DFT results

1. VMgF6 (space group C2/m, no. 12), C2/m ordering, 56% unlike pairs: HSE magnetic moment 0.12 μB/atom
2. Nb2Mn3Al (space group P4/mmm), on the lattice of V2Mn3Al: BLYP magnetic moment 0.28 μB/atom
3. PdGd4O7 (space group C2/m, no. 12): r²SCAN magnetic moment 2.33 μB/atom
4. MnLiN (space group Pmn2_1, no. 31): GGA-PBEsol magnetic moment 0.30 μB/atom
5. Co5Pd3 (space group R3m), spins ferromagnetic: r2SCAN+rVV10 magnetic moment 1.35 μB/atom
6. Co2SbPO6 (space group Cmcm): HSE (remark: not the ground state) magnetic moment 0.60 μB/atom
7. UPt4B (space group P6/mmm): HSE magnetic moment 0.35 μB/atom
8. VFe3 (space group Pm-3n): MS-B86bl (remark: doubtful) magnetic moment 1.31 μB/atom
9. BiRuNaSbO6 (space group R3, no. 146), ε_biax = -1.2% in the (0001) plane: optPBE-vdW magnetic moment 0.10 μB/atom
10. NbMnO3 (space group R-3c, no. 167): GGA-PBEsol magnetic moment 0.82 μB/atom
11. Ni3Co (space group I4/mmm, no. 139): GGA-PBEsol magnetic moment 0.87 μB/atom; vs observed: Ni3Co (alloy, Fm-3m): saturation moment per atom 0.9625 μB (magnetic induction)
12. Mn2NbTe6 (space group C2/m, no. 12): rVV10 magnetic moment 0.45 μB/atom
13. Ni2AuCuCo (space group P4mm, no. 99), +1.6% equibiaxial strain in (001), other strain components zero: HSE (remark: doubtful: the cell isn't fully relaxed) magnetic moment 0.76 μB/atom
14. Pd3Co (space group R-3m, no. 166), P = 15 GPa: LDA magnetic moment 0.70 μB/atom; vs observed: Pd3Co (alloy, Fm-3m) at ambient pressure: saturation moment per atom 0.85 μB (magnetic induction)
15. GaTiO3 (space group R3c, no. 161): r2SCAN+SOC magnetic moment 0.20 μB/atom
16. C12H10CuN12 (space group P-1, no. 2), +1.5% equibiaxial strain in (001), other strain components zero: r2SCAN+D4 magnetic moment 0.03 μB/atom
17. AlRhU (space group P-62m, no. 189), uniaxial strain ε = +1.5% along [0001]: PBEsol+SOC magnetic moment 0.49 μB/atom; vs observed: unstrained AlRhU (P-62m): saturation moment per atom 0.35 μB (single crystal, 2 K, SQUID magnetometry)
18. MnK2FCl4 (space group P4/mmm, no. 123): LDA magnetic moment 0.50 μB/atom
19. TiMnCo4Pb2 (space group P4/nmm), on the lattice of TiMnCo4Sn2: r²SCAN magnetic moment 0.89 μB/atom
20. InMnRh2 (space group P4/mmm, no. 123): GGA-PBEsol magnetic moment 1.07 μB/atom
21. Fe3Ta2Zr (space group P4/mmm, no. 123), spin-polarized, FM: TM magnetic moment 0.34 μB/atom
22. SnNiCo2 (space group P4/mmm, no. 123), in the unit cell of Pd2NiSn: LDA magnetic moment 0.56 μB/atom
23. VNiO4 (space group C2/m, no. 12), uniaxial strain ε = +1.5% along [010]: HSE magnetic moment 0.17 μB/atom
24. UPtIn (space group P-62m), +4.5% biaxial strain in the (10-10) plane: MS0 magnetic moment 0.84 μB/atom; vs observed: unstrained UPtIn (Fe2P type, P-62m): saturation moment per atom 0.0833 μB (polycrystal, 4.2 K, spontaneous moment)